C4H11NO4 (Pca21): calculated and measured properties

Volume. Calculations give 7.82 Å³/atom with r2SCAN+rVV10. Experiment gives 8.47 Å³/atom (298 K, diffraction).